First-principles data

1. ordered Sn$_{0.5}$Ge$_{0.5}$Te (Pmn2$_{1}$), -2.25% biaxial strain in the (010) plane, other dimensions held: r²SCAN (remark: doubtful) density of states within about 0.2 eV of the Fermi level 0.041 states/eV per atom
2. TaNb$_{2}$C$_{3}$ (Immm): GGA-PBEsol density of states within about 0.2 eV of the Fermi level 0.339 states/eV per atom
3. Ni$_{6}$SbTe$_{2}$ (I4mm), +2.25% shear strain between [001] and [100]: GGA-PBE density of states within about 0.2 eV of the Fermi level 0.712 states/eV per atom
4. B20 MnSi (P2$_{1}$3), +1% biaxial strain in the (001) plane, other dimensions held: GGA-PBE density of states within about 0.2 eV of the Fermi level 0.610 states/eV per atom, spin polarisation near the Fermi level -56.51 %, largest spin moment on one atom 1.038 μB, mean in-plane stress, positive in tension 4.831 GPa [observed: unstrained MnSi (P213): ordered moment = 0.4 μB (for Mn, roughly, in the limit of 0 K)]
5. Ni2CuSn (Pmm2), on the lattice of Ag2CuSn: r²SCAN+rVV10 density of states within about 0.2 eV of the Fermi level 0.878 states/eV per atom
6. InW$_{3}$ (Fm-3m): GGA-PBEsol density of states within about 0.2 eV of the Fermi level 0.781 states/eV per atom, mean Fermi velocity 4.036 10⁵ m/s, shear modulus (Hill average) 46.73 GPa, Young's modulus (Hill average) 132.0 GPa, elastic constant C11 256.4 GPa, elastic constant C12 249.0 GPa
7. PbGeBiAs (R3m), -1.5% biaxial strain in the (10-10) plane: LDA density of states within about 0.2 eV of the Fermi level 0.319 states/eV per atom, mean Fermi velocity 10.63 10⁵ m/s, energy relative to the unstrained cell 4.272 meV/atom, mean in-plane stress, positive in tension -1.802 GPa
8. AgW (Pm-3m): r²SCAN density of states within about 0.2 eV of the Fermi level 1.172 states/eV per atom, mean Fermi velocity 3.918 10⁵ m/s
9. Cr2SbTe2 (P63/mmc): r²SCAN density of states within about 0.2 eV of the Fermi level 0.291 states/eV per atom, spin polarisation near the Fermi level 41.42 %, largest spin moment on one atom 3.152 μB
10. CuGe (P6/mmm): AM05 density of states within about 0.2 eV of the Fermi level 0.392 states/eV per atom
11. MoPtS$_{4}$ (P2/m): GGA-PBE density of states within about 0.2 eV of the Fermi level 0.557 states/eV per atom
12. cubic Laves phase Au$_{2}$Na, on the lattice of Au2Bi: revPBE density of states within about 0.2 eV of the Fermi level 0.282 states/eV per atom
13. ZrCo$_{3}$B$_{2}$ (P6/mmm): r²SCAN density of states within about 0.2 eV of the Fermi level 0.446 states/eV per atom
14. Cs2CuBiBr6 (P4/mmm): WC (remark: doubtful) density of states within about 0.2 eV of the Fermi level 0.173 states/eV per atom
15. YRh2Si2 (I4/mmm), at 4 GPa: WC density of states within about 0.2 eV of the Fermi level 0.429 states/eV per atom
16. Pb$_{5}$C$_{3}$Ge$_{2}$ (P3m1), at 1 GPa: optB86b-vdW density of states within about 0.2 eV of the Fermi level 0.209 states/eV per atom